Simulation summary

Calculations on Ca2AlO3Br (P4/nmm) with DFT-HSE06 yield a net magnetization of 0.00 μ_B/atom.
Calculations on cubic double perovskite Ba2YIrO6 with DFT-r2SCAN yield a bulk modulus of 152 GPa.
Calculations on orthorhombic CaCuIn4 (No. 63) with DFT-r2SCAN yield a net magnetization of 0.00 μ_B/atom.
With DFT-HSE06, we obtain for cubic BaTa2O6 (No. 225) a ΔE_f of -3.04 eV per atom.
Calculations on the orthorhombic LaIrIn2 (010) surface (No. 63) with learned potential, on a structure that it relaxed and DFT didn't yield a ML-potential ΔE_ads(CO) on the ML-relaxed, not DFT-relaxed, structure of -1.53 eV.
With Boltzmann equation in PET-MAD, on a structure that the potential relaxed and DFT didn't, we obtain for monoclinic Ca2Ti3O8 (No. 12) (temperature: 300) a coherence fraction κ_C/κ_L at 300 K (MLIP, BTE) of 25.00 %, a four-phonon scattering fraction for heat-carrying phonons at 300 K (BTE, MLIP) of 16.0 %, a phonon mean free path at which the normalized cumulative κ_L reaches 0.5 (BTE with an MLFF, T = 300 K) of 12.7 nm, a MLIP lattice thermal conductivity in the a direction at 300 K from the phonon BTE of 2.92 W/mK, a bb component of the lattice thermal conductivity tensor at 300 K (BTE with MLIP force constants) of 3.74 W/mK and a κ_L along c at 300 K (MLIP-BTE) of 3.93 W/mK.
Calculations on the B_i defect in hexagonal RuO3 (No. 182) with DFT-r2SCAN yield an E_bind (single B interstitial) of 6.89 eV, a V(host + one B atom) − V(host) of 5.1 Å³ and a B-induced change in net cell magnetic moment (one atom added) of 0.00 μB.
With DFT-HSE06, we obtain for BaNd2O4 (Pnma) (remark: 4f levels left out) a calculated band gap of 4.54 eV.
With HSE06 (on a learned potential's structures, which DFT didn't relax again where its forces were small, with any size correction from that potential's own relaxations, and in HSE06's lattice), we obtain for rock-salt SrO a lowest barrier to long-range interstitial Cu migration with the HSE06 hybrid functional of 0.184 eV.
With DFT-HSE06, we obtain for orthorhombic MgZn2Te3 (No. 44) a calculated direct band gap of 2.56 eV and a bandgap calculated with spin–orbit coupling (SOC) of 2.27 eV.
Calculations on CaC2-type YC2 with r2SCAN+rVV10 yield a ΔE_f of -0.38 eV per atom. In experiments on it, the formation enthalpy is -91 kJ/mol (Knudsen effusion mass spectrometry at 2270-2550 K).
Calculations on rhombohedral BaCO3 (No. 160) with DFT-r2SCAN yield a net magnetization of 0.00 μ_B/atom.